How well do first-principles methods describe austenite (Fe)?

Bulk modulus. Calculations give 216.9 GPa with PBE+rVV10L and 109.5 GPa with PET-OMat-S (machine-learned potential). Measurements give 127 GPa (fcc, zero-pressure value from linear pressure fit, synchrotron X-ray diffraction).

Cohesive energy. Calculations give 4.56 eV/atom with r2SCAN. Experiment gives 95.2 kcal/mol, or 4.13 eV per atom (γ, standard sublimation enthalpy).

Volume. Calculations give 10.44 Å³/atom with PBE+rVV10L, 11.78 Å³/atom with MEAM (force field), 12.14 Å³/atom with r2SCAN, 11.88 Å³/atom with MS2, 10.32 Å³/atom with PET-OMat-S (machine-learned potential), 11.94 Å³/atom with EAM (force field), 9.898 Å³/atom with PBEsol, 10.65 Å³/atom with PBE, 10.67 Å³/atom with SevenNet-0 (machine-learned potential), 12.56 Å³/atom with the RPA on the volume (on r²SCAN's orbitals), 11.91 Å³/atom with MS-B86bl, 9.895 Å³/atom with PBE+D2, 11.27 Å³/atom with AM05 and 9.592 Å³/atom with LDA. Experiment gives 11.89 Å³/atom (diffraction) and 11.58 Å³/atom (diffraction).

Young's modulus. Calculations give 344.2 GPa with PBE, 359.9 GPa with PBE+rVV10L and 230.1 GPa with PET-OMat-S (machine-learned potential). In the lab it is 120 GPa (austenite (fcc), 1185 K, dynamic technique).

C12. Calculations give 151.1 GPa with PBE+rVV10L and 79.46 GPa with PET-OMat-S (machine-learned potential). Experiment gives 122 GPa (γ (fcc), single crystal, 1428 K, adiabatic, approximate).

C11. Calculations give 169.6 GPa with PET-OMat-S (machine-learned potential) and 348.4 GPa with PBE+rVV10L. In the lab it is 154 GPa (γ (fcc), single crystal, 1428 K, adiabatic, approximate).